| Formula | Symmetry | System | Method | Result | experiment |
|---|---|---|---|---|---|
| hexagonal GdGa2 | P6/mmm | - | r²SCAN-L | net moment 2.38 μB per atom | - |
| (1 1 0)-oriented cubic KNa2P surface | Fm-3m | 12.7 Å film | r2SCAN | surface energy 0.48 J/m² | - |
| triclinic LuWO4Cl | P-1 | neutral native lutetium interstitial, 28-atom cell | PBEsol | calculated gap between filled and empty levels 0.000 eV | - |
| (0 1 0)-oriented orthorhombic LaTaN2O surface | Pmc2_1 | 11.3 Å film | HSE06 | electron affinity 3.13 eV | - |
| orthorhombic Sr2SnO4 | Cmce | scandium at the tin position, 16.7% Sc | HSE06 | calculated widest gap near the Fermi level 4.031 eV; calculated gap between filled and empty levels 0.709 eV; net spin moment of the cell 1 μB; largest spin moment on one atom 0.392 μB | undoped Sr2SnO4 (Cmce): optical gap 4.6 eV (roughly, at an unstated temperature, by optical absorption) |
| In2PAs | P3m1 | neutral As vacancy (site 1 of 4), 48-atom cell | HSE06 | calculated gap between filled and empty levels 0.000 eV; largest spin moment on one atom 0.074 μB | - |
| ScAu2Zn | Fm-3m | (110) surface, 6.9 Å film | r2SCAN | mean distance to the nearest neighbour 2.773 Å; distance between the film's outermost nuclei 4.654 Å; shortest distance between two atoms 2.760 Å | - |
| orthorhombic In2GaAl2N5 | F222 | - | LDA | calculated band gap 1.03 eV | - |
| BaPd2Cu3 | P6/mmm | - | optB88-vdW | density of states within about 0.4 eV of the Fermi level 0.312 states/eV per atom | - |
| (1 0 0)-oriented monoclinic Ca3Ir2B surface | C2/c | 9.0 Å film | HSE06 | work function 3.10 eV | - |
| Ga6Ge5 | R-3c | neutral Ge vacancy (6-fold site), 44-atom cell | LDA | calculated gap between filled and empty levels 0.000 eV | - |
| tetragonal Sr3Ni4Sb4 | I-42m | - | HSEsol | density of states within about 0.4 eV of the Fermi level 0.394 states/eV per atom | - |